Computed values

Calculations on CeMn2B6 [Immm, no. 71] with DFT-PBE yield a computed band-gap energy of 0.00 eV.
Calculations on Bi2MgGeTe5 [P3m1, no. 156] with DFT-r2SCAN yield a computed band-gap energy of 1.19 eV.
Calculations on SmTaO4 [C2/c] with DFT-HSE06 (remark: 4f levels left out) yield a computed band-gap energy of 5.71 eV. As measured, SmTaO4 (C2/c) has an optical gap of 3.68 eV (diffuse reflectance).
With DFT-HSE06, we obtain for K3AgCl2 [P-3m1, no. 164] a computed band-gap energy of 1.55 eV.
With DFT-HSE06, we obtain for SrInGaTe4 [I222, no. 23] a computed band-gap energy of 1.23 eV.
With DFT-HSE06, we obtain for ThZrF8 [P-42m] a computed band-gap energy of 7.88 eV.
With DFT-HSE06, we obtain for LiSi2N3 [Cmc2_1, no. 36] a computed band-gap energy of 6.49 eV. Experiment gives it a band gap of 6.4 eV (powder).
Calculations on LiCaAcN2 [P3m1, no. 156] with r2SCAN+rVV10 yield a computed band-gap energy of 1.90 eV.
Calculations on KGeAs [P6_3mc, no. 186] (start: r²SCAN) with GW (G0W0@r2SCAN) yield a computed band-gap energy of 1.13 eV.
With r2SCAN+rVV10, we obtain for NbS2Cl2 [Cm, no. 8] a computed band-gap energy of 1.24 eV. Experimentally, NbS2Cl2 (C2/m) has a band gap of 1.89 eV (single crystal, 298 K, indirect, optical absorption).
Calculations on BiO(HCO2) [Cmme] with DFT-HSE06 yield a computed band-gap energy of 3.59 eV.
With DFT-HSE06, we obtain for Li2Cu2TiS4 [I-42m, no. 121] a computed band-gap energy of 2.73 eV.